Simulation summary

Within SevenNet-0+D3(BJ) (machine-learned potential), SiGeO4 (Cmmm) is found to have a softest optical mode frequency at q = 0 (negative if unstable) of 195.9 1/cm.
Within rVV10, C10H10Cl2HgN6O2 (P-1) (at a pressure of 3 GPa) (remark: without LO-TO splitting) is found to have a highest-frequency Γ mode without LO–TO splitting of 3393 1/cm.
orthorhombic perovskite magnesium metagermanate was studied in r2SCAN, where its volume per atom equals 9.2 A^3/atom. Experiment gives MgGeO3 (C2/c) a volume of 10.88 Å³/atom (293 K, diffraction).
Co6ZnGe (P4/mmm) (nonmagnetic calculation) was studied in mTASK, where its DOS within ~0.2 eV of EF equals 1.564 states/eV per atom.
Within rev-vdW-DF2, NbV3Mo2Si2 (Pmm2) is found to have a DOS within ~0.2 eV of EF of 0.709 states/eV per atom.
Rh2Ni3 (Immm) was studied in LDA (remark: doubtful), where its net magnetic moment μ equals 0.01 μB per atom.
Within LDA, AgAuCu4 (C2/m) (ε = -1.5% along [010], all other strain components zero) is found to have a DOS within ~0.4 eV of EF of 0.270 states/eV per atom.
Within MACE-MPA-0 (machine-learned potential), NbMoPt6 (P4/mmm) is found to have a formation enthalpy of -0.32 eV atom⁻¹.
Within HSE03, fct CoPt ((001)-plane biaxial strain: -0.75%) is found to have a direction-averaged in-plane stress σip (positive for tension) of -0.952 GPa.
Within rMS-RPBEl, Sn2In2Te5 (P-3m1) (P-3m1 chemical order, 0% hetero-pairs) (remark: doubtful: it includes the strain energy of another functional's geometry) is found to have an energy measured from that of the P-3m1 ordering with an unlike-pair fraction of 29% of -2.224 meV atom⁻¹.
ordered HgS0.6Se0.4 (Cm) was studied in Stillinger-Weber (force field), where its G_Hill equals 21.82 GPa, its Young's modulus (Voigt–Reuss–Hill average) equals 58.51 GPa, its polycrystalline Poisson's ratio ν (Hill average) equals 0.341, its speed of sound (longitudinal, polycrystalline) equals 3.370 km s⁻¹, its polycrystalline transverse sound velocity equals 1.657 km s⁻¹ and its elastic Debye temperature θD equals 186.4 K.
Within HSE06, Fe3Ni2 (P4/mmm) is found to have a net magnetic moment μ of 2.00 μB per atom. Measurements on Fe0.6Ni0.4 (alloy, Fm-3m) find a saturation moment per atom of 1.673 μB (5 K, SQUID magnetometry).
Li2ZnTi3O8 (P213) ((001)-plane biaxial strain: +1.6%) was studied in PBEsol, where its static dielectric constant κ equals 33.3. In the lab, unstrained Li2ZnTi3O8 (P4332) shows a static permittivity of 26.68 (ceramic, microwave frequency, molten-salt powder, sintered at 975 C).
Bi2S3 (P21/m) was studied in PBEsol, where its reciprocal of the direction-averaged inverse hole effective mass equals 0.660 m0 and its median photon energy hν for optical transitions equals 3.192 eV.
Within r2SCAN, Gd6Cu2ZnAg3 (I4mm) is found to have a polycrystalline transverse sound velocity of 1.607 km s⁻¹ and an elastic Debye temperature θD of 188.9 K.
Within TASK, LaClAt2 (R3m) (+1% biaxial strain in the (0001) plane) is found to have a reciprocal of the direction-averaged inverse hole effective mass of 0.648 m0.